Computed values

## CaLaZn3In (P3m1)
PBEsol results
remark: without LO-TO splitting
highest zone-center phonon frequency: 192 cm⁻¹

## KTe (Pbam, #55)
r2SCAN results
remark: without LO-TO splitting
highest zone-center phonon frequency: 158 cm⁻¹

## B2Al4P5As (P3m1, #156), ε_biax = +1.5% in the (0001) plane, all other strains zero
HSE06 results
remark: without LO-TO splitting
highest zone-center phonon frequency: 722 cm⁻¹

## Ga2Se2Te (R3m, #160)
r2SCAN+rVV10 results
remark: without LO-TO splitting
highest zone-center phonon frequency: 233 cm⁻¹

## CaSrGe (F-43m, #216)
PET-OMat-S (machine-learned potential) results
remark: without LO-TO splitting
highest zone-center phonon frequency: 152 cm⁻¹

## ZnPt2Ba2 (R-3m, #166)
HSE06 results
remark: without LO-TO splitting
highest zone-center phonon frequency: 178 cm⁻¹

## CrMo2W (F-43m, #216), -1.5% biaxial strain parallel to (001)
r2SCAN results
remark: without LO-TO splitting
highest zone-center phonon frequency: 281 cm⁻¹

## NbCsO3 (R3m, #160)
PBEsol results
remark: without LO-TO splitting
highest zone-center phonon frequency: 638 cm⁻¹

## ordered Sn0.5Ge0.5S0.75Se0.25 (Cm, #8), -1% biaxial strain parallel to (001)
PBEsol results
remark: without LO-TO splitting
highest zone-center phonon frequency: 229 cm⁻¹

## ZnW2O4 (Fd-3m, #227), -2.25% biaxial strain parallel to (111)
PBEsol results
remark: without LO-TO splitting
highest zone-center phonon frequency: 754 cm⁻¹

## AlSb (F-43m), +1.5% biaxial strain in the (110) plane, other dimensions held
PBEsol results
remark: without LO-TO splitting
highest zone-center phonon frequency: 303 cm⁻¹
lab value: unstrained AlSb (F-43m): highest zone-centre phonon = 319 cm⁻¹ (infrared reststrahlen reflectivity)

## In2Si2S3O3 (P1, #1), -1% uniaxial strain parallel to [001]
PBEsol results
remark: without LO-TO splitting
highest zone-center phonon frequency: 856 cm⁻¹

## Ca2AuAg (P4/mmm)
rev-vdW-DF2 results
remark: without LO-TO splitting
highest zone-center phonon frequency: 196 cm⁻¹

## Pd7Ti (Fm-3m, #225), +1.5% biaxial strain parallel to (001)
PBEsol results
remark: without LO-TO splitting
highest zone-center phonon frequency: 238 cm⁻¹

## PbGa2HgBr4 (C2/m, #12)
PET-OMat-S (machine-learned potential) results
remark: without LO-TO splitting
highest zone-center phonon frequency: 123 cm⁻¹

## 3R-AlCuO2
r2SCAN results
remark: without LO-TO splitting
highest zone-center phonon frequency: 773 cm⁻¹
lab value: highest zone-centre phonon = 767 cm⁻¹ (delafossite, powder, Raman spectroscopy)

## IrKTe2 (P-3m1, #164)
r2SCAN results
remark: without LO-TO splitting
highest zone-center phonon frequency: 180 cm⁻¹

## ordered BaGaTa0.5Nb0.5O5 (P-1, #2), +1.2% biaxial strain parallel to (001)
r2SCAN results
remark: without LO-TO splitting
highest zone-center phonon frequency: 879 cm⁻¹

## MoHf2 (Cmcm, #63)
PBEsol results
remark: without LO-TO splitting
highest zone-center phonon frequency: 185 cm⁻¹

## NiAs-type CuSn
HISS results
remark: without LO-TO splitting
highest zone-center phonon frequency: 231 cm⁻¹

## MgCd3S3Se (P3m1), -1.2% biaxial strain in the (0001) plane
r2SCAN results
remark: without LO-TO splitting
highest zone-center phonon frequency: 330 cm⁻¹

## AgBiOSe (P4/nmm)
HSE06 results
remark: without LO-TO splitting
highest zone-center phonon frequency: 419 cm⁻¹

## IrKSe2 (P-3m1, #164)
HSE06 results
remark: without LO-TO splitting
highest zone-center phonon frequency: 229 cm⁻¹

## MoNa3O3F3 (R3, #146), -4.5% biaxial strain parallel to (0001)
PBEsol results
remark: without LO-TO splitting
highest zone-center phonon frequency: 919 cm⁻¹

## HgCs2SiSe4 (I-4, #82), at the lattice parameters of Cs2HgGeSe4
PET-OMAD-S (machine-learned potential) results
remark: without LO-TO splitting
highest zone-center phonon frequency: 388 cm⁻¹

## MgInGa4S8 (F-43m)
CHGNet 0.3.0 (machine-learned potential) results
remark: without LO-TO splitting
highest zone-center phonon frequency: 321 cm⁻¹

## ordered In2S0.5Se2.5 (C2/m, #12)
PBEsol results
remark: without LO-TO splitting
highest zone-center phonon frequency: 215 cm⁻¹

## VTi4C4 (I4/m, #87), at the lattice parameters of Ti4HfC4
PET-OMat-S (machine-learned potential) results
remark: without LO-TO splitting
highest zone-center phonon frequency: 657 cm⁻¹

## MoSi (Pm-3m, #221)
PET-OMat-S (machine-learned potential) results
remark: without LO-TO splitting
highest zone-center phonon frequency: 270 cm⁻¹

## Sr2CuAg (P4/mmm)
HISS results
remark: without LO-TO splitting
highest zone-center phonon frequency: 113 cm⁻¹

## AgAuI2 (C2/m)
r2SCAN results
remark: without LO-TO splitting
highest zone-center phonon frequency: 200 cm⁻¹

## CdFr2H4 (I4/mmm, #139), shear strain of +1.8% between the [001] and [110] directions
HISS results
remark: without LO-TO splitting
highest zone-center phonon frequency: 1115 cm⁻¹